According to optB86b-vdW, alpha-Na<sub>2</sub>IrO<sub>3</sub> has a density of electronic states g(E) within roughly 0.4 eV on either side of the Fermi level of 0.499 states/eV per atom, a spin polarization near E<sub>F</sub> of -36.46 % and a maximum local spin moment of 0.622 Bohr magnetons. Experimentally, it has an ordered moment of 0.22 μB (single crystal, for Ir, single-crystal neutron diffraction).
According to DFT-r2SCAN, HfWTi<sub>2</sub>O<sub>8</sub> (space group Imm2) (uniaxial [010] strain of -2.4%, laterally clamped) (remark: doubtful: the average over energy may be far from the value at the Fermi level itself, and can even change the other way) has a density of electronic states g(E) within roughly 0.4 eV on either side of the Fermi level of 0.274 states/eV per atom and a spin polarization near E<sub>F</sub> of 71.67 %.
According to rev-vdW-DF2, HfMoTe<sub>4</sub> (space group Pmn2<sub>1</sub>) has a density of electronic states g(E) within roughly 0.4 eV on either side of the Fermi level of 0.622 states/eV per atom.
At the DFT-PBE level, MoWO<sub>5</sub> (space group Pmma) shows a density of electronic states g(E) within roughly 0.4 eV on either side of the Fermi level of 0.260 states/eV per atom, a spin polarization near E<sub>F</sub> of 7.09 % and a maximum local spin moment of 1.014 Bohr magnetons.
At the DFT-PBE level, BaNi<sub>2</sub>PAs (space group P4mm) (collinear AFM, moments changing sign from one (110) plane to the next) (remark: doubtful) shows a density of electronic states g(E) within roughly 0.4 eV on either side of the Fermi level of 0.709 states/eV per atom.
At the DFT-PBEsol level, Mo<sub>4</sub>AlC<sub>3</sub> (space group P6<sub>3</sub>/mmc) (under uniaxial strain of +1.5% in the [11-20] direction) shows a density of electronic states g(E) within roughly 0.4 eV on either side of the Fermi level of 0.649 states/eV per atom, an energy relative to the unstrained structure of 1.820 meV/atom and a uniaxial stress (tension positive) of 3.717 GPa.
According to DFT-PBEsol, BaVO<sub>2</sub>S (space group Pmm2) (NM calculation) (remark: doubtful) has a density of electronic states g(E) within roughly 0.4 eV on either side of the Fermi level of 0.607 states/eV per atom.
According to vdW-DF-cx, Co2RhNiP2 (space group P-62m) (remark: doubtful) has a density of electronic states g(E) within roughly 0.4 eV on either side of the Fermi level of 0.822 states/eV per atom and a spin polarization near E<sub>F</sub> of -29.63 %.
At the DFT-PBEsol level, Ga<sub>3</sub>O<sub>4</sub> (space group Fd-3m) shows a density of electronic states g(E) within roughly 0.4 eV on either side of the Fermi level of 0.204 states/eV per atom.
According to WC, spinel NiCo<sub>2</sub>S<sub>4</sub> has a density of electronic states g(E) within roughly 0.4 eV on either side of the Fermi level of 0.518 states/eV per atom.
At the DFT-PBEsol level, WVO<sub>4</sub> (space group Pnc2) shows a density of electronic states g(E) within roughly 0.4 eV on either side of the Fermi level of 0.552 states/eV per atom and a spin polarization near E<sub>F</sub> of -1.44 %.
At the DFT-PBEsol level, Hf<sub>2</sub>ZrCN<sub>2</sub> (space group C2/m) (ordered Immm structure) shows a density of electronic states g(E) within roughly 0.4 eV on either side of the Fermi level of 0.259 states/eV per atom and an energy relative to the ordered Imm2 structure of 0.983 meV/atom.
According to DFT-PBEsol, LiAg3O2 (space group Pn-3m) (on the lattice of Na3LiO2) has a density of electronic states g(E) within roughly 0.4 eV on either side of the Fermi level of 0.532 states/eV per atom.
At the DFT (LDA) level, Sc2BN3 (space group P4/mmm) shows a density of electronic states g(E) within roughly 0.4 eV on either side of the Fermi level of 0.188 states/eV per atom.
According to RPBE, PbSi<sub>6</sub>C<sub>7</sub> (space group R3m) (-1.5% (0001) biaxial strain, out-of-plane dimension fixed) has a density of electronic states g(E) within roughly 0.4 eV on either side of the Fermi level of 0.038 states/eV per atom.
According to DFT-PBEsol, YCr<sub>5</sub>Fe<sub>7</sub> (space group Imm2) ((001)-plane biaxial strain: +2%) has a density of electronic states g(E) within roughly 0.4 eV on either side of the Fermi level of 1.174 states/eV per atom, a spin polarization near E<sub>F</sub> of -4.45 %, a maximum local spin moment of 1.772 Bohr magnetons, an energy relative to the unstrained structure of 10.54 meV/atom and a ⟨σ<sub>∥</sub>⟩ (tension positive) of 6.904 GPa.
According to DFT (LDA), Ru<sub>2</sub>PtAg (space group P3m1) (at 12 gigapascals) has a density of electronic states g(E) within roughly 0.4 eV on either side of the Fermi level of 0.636 states/eV per atom.
According to DFT (LDA), WMoN2 (space group P3m1) has a density of electronic states g(E) within roughly 0.4 eV on either side of the Fermi level of 0.382 states/eV per atom.
According to PW91, SrSbNO2 (space group I4/mcm) (remark: doubtful) has a density of electronic states g(E) within roughly 0.4 eV on either side of the Fermi level of 0.115 states/eV per atom.
According to DFT-PBEsol, Co<sub>2</sub>Ni<sub>3</sub>Si<sub>10</sub> (space group Immm) (uniaxial [100] strain of +3%, laterally clamped) (remark: doubtful: the average over energy may be far from the value at the Fermi level itself, and can even change the other way) has a density of electronic states g(E) within roughly 0.4 eV on either side of the Fermi level of 0.190 states/eV per atom.
According to DFT-PBE, HfCd<sub>2</sub> (space group P6<sub>3</sub>/mmc) (+2% (0001) biaxial strain, out-of-plane dimension fixed) has a density of electronic states g(E) within roughly 0.4 eV on either side of the Fermi level of 0.980 states/eV per atom, an energy relative to the unstrained structure of 10.88 meV/atom and a ⟨σ<sub>∥</sub>⟩ (tension positive) of 3.691 GPa.
At the MS2 level, Zn3Ru2 (space group P4132) shows a density of electronic states g(E) within roughly 0.4 eV on either side of the Fermi level of 0.431 states/eV per atom.
According to LAK, HfZrN<sub>2</sub> (space group P3m1) has a density of electronic states g(E) within roughly 0.4 eV on either side of the Fermi level of 0.243 states/eV per atom.
At the DFT-PBE level, NiAgAl<sub>3</sub> (space group P3m1) ((0001)-plane biaxial strain: +2.4%) shows a density of electronic states g(E) within roughly 0.4 eV on either side of the Fermi level of 0.237 states/eV per atom, an energy relative to the unstrained structure of 12.95 meV/atom and a ⟨σ<sub>∥</sub>⟩ (tension positive) of 5.313 GPa.